Computed values

Crystal  Symmetry  Case  Method  Remark  Highest zone-center phonon frequency [cm⁻¹]  experimental value
LiLuNiSn  F4̄3m, no. 216  (001) in-plane biaxial strain of -2%  r²SCAN  without LO-TO splitting  398  -
Ti₃S₂Se₄  P3m1, no. 156  (0001) in-plane biaxial strain of -0.5%  r2SCAN+D3(BJ)  without LO-TO splitting  370  -
NaLiSn2Br6  R3  on the lattice of NaLiSn2Cl6  HSE  without LO-TO splitting  236  -
RhNiZn₂  P4/mmm, no. 123  -  SOGGA  without LO-TO splitting  288  -
ScZrTaO₆  P4₂nm, no. 102  -  r²SCAN  without LO-TO splitting  830  -
Ca₂AlTaO₆  Fm3̄m, no. 225  -  SevenNet-l3i5 (machine-learned potential)  without LO-TO splitting  886  -
Rb₂LiBi  Cmcm, no. 63  (001) in-plane biaxial strain of +1%  HSE  without LO-TO splitting  406  -
Ga₂GeTe  I4̄2d, no. 122  (001) in-plane biaxial strain of +2%  r²SCAN  without LO-TO splitting  283  -
MgZr₃Pt₂PdAl₂  Amm2, no. 38  -  PET-OMat-S (machine-learned potential)  without LO-TO splitting  309  -
ZnNbF6  P312  -  r²SCAN  doubtful: a missing or small moment may come from starting with too little spin, or none; without LO-TO splitting  615  -
Nb₂Ag  I4/mmm, no. 139  -  PET-OMAD-S (machine-learned potential)  without LO-TO splitting  208  -
La₄Ga₂Pb₃Ge₃  C2, no. 5  -  r²SCAN  without LO-TO splitting  228  -
tungsten digermanide  I4/mmm, no. 139  -  GGA-PBEsol  without LO-TO splitting  269  -
AuS₂Cl  C222₁, no. 20  -  BEEF-vdW  without LO-TO splitting  626  -
SrMg₂PAs  P3m1, no. 156  -  GGA-PBEsol  without LO-TO splitting  294  -
La2CoRh2Ni  C2/m  +1.6% uniaxial strain along [010]  HSE  without LO-TO splitting  250  -
NaCl-type zinc(II) sulfide  -  -  LDA  without LO-TO splitting  122  ZnS (F-43m): highest zone-centre phonon 276.9 cm⁻¹ (inelastic neutron scattering at room temperature)
Nb3Mo5  Im-3m  -  r²SCAN  without LO-TO splitting  264  -
Pt₄Pb  I4/m, no. 87  -  GGA-PBEsol  without LO-TO splitting  150  -
La2PdSn3  Cm  -  GGA-PBEsol  without LO-TO splitting  193  -
CdZn2STe2  I-4m2  -3% uniaxial strain along [001]  vdW-DF-C09  without LO-TO splitting  271  -
LiAgCl2  I-42d  -  r2SCAN+D3(BJ)  without LO-TO splitting  373  -
MgCdZn3O5  R3m  -  r²SCAN  without LO-TO splitting  638  -
ZrCoGe  P4/nmm, no. 129  -  r²SCAN  without LO-TO splitting  293  -
ordered Mg₀.₅Cd₀.₅O  R3m, no. 160  P = 8 GPa  SOGGA  without LO-TO splitting  621  -
MnFeSn₂  Fm3̄m, no. 225  -  PET-OMat-S (machine-learned potential)  without LO-TO splitting  195  -
orthorhombic ZnGeN2  Pna21  +1% uniaxial strain along [100]  r²SCAN  without LO-TO splitting  782  unstrained ZnGeN2 (Pna21): highest zone-centre phonon 785.9 cm⁻¹ (single crystal, polarized micro-Raman)
Ba2LaTaO6  R-3  +0.8% uniaxial strain along [1-100]  GGA-PBEsol  without LO-TO splitting  770  -
potassium metaniobate  Amm2, no. 38  (010) in-plane biaxial strain of -1.6%  r2SCAN+D3(BJ)-ATM  without LO-TO splitting  598  unstrained KNbO3 (orthorhombic perovskite, Amm2): highest zone-centre phonon 600 cm⁻¹ (ceramic, 300 K, Raman)
LiIn₃  I4/mmm, no. 139  -  GGA-PBEsol  without LO-TO splitting  229  -
ordered Sb₀.₅As₀.₅Bi₃  R3m, no. 160  -  PET-OMAD-S (machine-learned potential)  without LO-TO splitting  136  -
Nb₂TiSiC₄  P3m1, no. 156  +2.4% strain along [112̄0], no Poisson relaxation  r²SCAN  without LO-TO splitting  711  -